Simulation summary

* PdBi (P6₃/mmc): LDA cell volume per atom 21.4 Å3/atom; vs expt.: volume = 22.04 Å³/atom (diffraction)
* Sc2InGa3N6 (Cm): GGA-PBE cell volume per atom 11.5 Å3/atom
* Pb₂TeS (P4/mmm): CHGNet 0.3.0 (machine-learned potential) cell volume per atom 31.6 Å3/atom
* HfZrO4 (P-4m2): PET-OMAD-S (machine-learned potential) cell volume per atom 11.0 Å3/atom
* trigonal Te, +2.4% uniaxial strain along [0001]: SevenNet-l3i5+D3(BJ) (machine-learned potential) (remark: doubtful: it relaxed to a cell whose proportions differ from the given one's by over 8%) cell volume per atom 31.1 Å3/atom; vs expt.: unstrained Te (P3121): volume = 34.00 Å³/atom (diffraction)
* LiAlO₂ (P4₁2₁2): RPBE cell volume per atom 11.1 Å3/atom; vs expt.: volume = 10.43 Å³/atom (345 K, diffraction)
* SnSi2O6 (C2): GGA-PBE cell volume per atom 14.9 Å3/atom
* WPF (P-6m2), at 1 GPa: LDA cell volume per atom 14.0 Å3/atom